{"compound": "ThReCl", "space_group": "P-3m1", "method": "r2SCAN+rVV10", "volume [A^3/atom]": 26}
{"compound": "hexagonal close-packed lanthanum", "method": "r2SCAN", "volume [A^3/atom]": 39, "expt.": "La (Fm-3m): volume 37.30 Å³/atom (diffraction)"}
{"compound": "KCuGaF6", "space_group": "P21/c", "method": "r2SCAN", "volume [A^3/atom]": 13, "expt.": "volume 13.52 Å³/atom (diffraction)"}
{"compound": "AgCmS2", "space_group": "P21/c", "method": "r2SCAN", "volume [A^3/atom]": 21}
{"compound": "Ag3PuBr2F6", "space_group": "C2/m", "method": "r2SCAN", "volume [A^3/atom]": 20}
{"compound": "Ni3Rh3Ga", "space_group": "R-3", "method": "r2SCAN", "volume [A^3/atom]": 13}
{"compound": "Rh2Ta9S6", "space_group": "P-62m", "method": "r2SCAN", "volume [A^3/atom]": 19}
{"compound": "NiPd12Cu6", "space_group": "R-3", "method": "r2SCAN", "volume [A^3/atom]": 14}
{"compound": "MgZr5", "space_group": "P-62m", "method": "r2SCAN", "volume [A^3/atom]": 23}
{"compound": "Ir8In", "space_group": "I4/mmm", "method": "r2SCAN", "volume [A^3/atom]": 15}
{"compound": "Pt2HfGa", "space_group": "P63/mmc", "method": "r2SCAN", "volume [A^3/atom]": 17}
{"compound": "SrPd4Ga6", "space_group": "P-6m2", "method": "r2SCAN", "volume [A^3/atom]": 17}